DFT results

## Au1 C2 Y2 (No. 139)
r2SCAN results
volume: 17.0 Å^3/atom

## Al1 La4 O12 Sc3 (No. 14)
r2SCAN results
volume: 12.8 Å^3/atom

## Cd1 Hg2 (No. 58)
r2SCAN results
volume: 24.2 Å^3/atom

## Ti4O5 (I4/m)
r2SCAN+U results
volume: 10.6 Å^3/atom

## YHfTaB6 (P6mm)
r2SCAN results
volume: 10.2 Å^3/atom

## GaAsO4 (P21/c)
r2SCAN results
volume: 9.5 Å^3/atom
measured: GaAsO4 (P3121): volume = 13.63 Å³/atom (293 K, diffraction)

## Na3 O1 Sr1 (No. 129)
r2SCAN results
volume: 28.6 Å^3/atom

## Ir1 O6 W1 (No. 148)
r2SCAN+U results
volume: 12.9 Å^3/atom

## Sb4 Th3 (No. 220)
r2SCAN results
volume: 30.3 Å^3/atom
measured: volume = 29.51 Å³/atom (diffraction)

## Hf2 Mg3 N4 (No. 166)
r2SCAN results
volume: 12.4 Å^3/atom

## Au2 Lu2 Mg1 Se5 (No. 156)
HSEsol results
volume: 27.9 Å^3/atom

## As8 Cs8 Na1 Y1 Zr3 (No. 16)
r2SCAN results
volume: 39.2 Å^3/atom

## CoSnNb2O8 (C2/m)
r2SCAN+U results
volume: 11.7 Å^3/atom

## Cu1 O1 (No. 15)
r2SCAN+U results
volume: 10.1 Å^3/atom
measured: Cu1 O1 (Cc): volume = 10.19 Å³/atom (diffraction)

## ScMgSb (P4/nmm)
r2SCAN+rVV10 results
volume: 22.9 Å^3/atom

## F2 Mn1 (No. 62)
r2SCAN+U results
volume: 11.8 Å^3/atom
measured: F2 Mn1 (P42/mnm): volume = 13.11 Å³/atom (diffraction)

## Ba1 Ge2 Se2 Te3 (No. 227)
r2SCAN+rVV10 results
volume: 32.6 Å^3/atom

## I8 Li7 (No. 5)
r2SCAN+D4 results
volume: 33.4 Å^3/atom

## O5 Se2 (No. 14)
HSE06+D3 results
volume: 15.2 Å^3/atom
measured: volume = 15.85 Å³/atom (diffraction)

## C3 Hf1 N1 Nb2 Ta1 (No. 123)
r2SCAN results
volume: 11.3 Å^3/atom

## C1 O1 Ti2 (No. 166)
r2SCAN results
volume: 10.0 Å^3/atom

## Ga1 La1 O6 Sn1 Sr1 (No. 4)
r2SCAN results
volume: 12.6 Å^3/atom

## Fe1 Hf1 Te1 (No. 216)
r2SCAN+rVV10 results
volume: 18.0 Å^3/atom

## Be4WO7 (F-43m)
r2SCAN results
volume: 9.1 Å^3/atom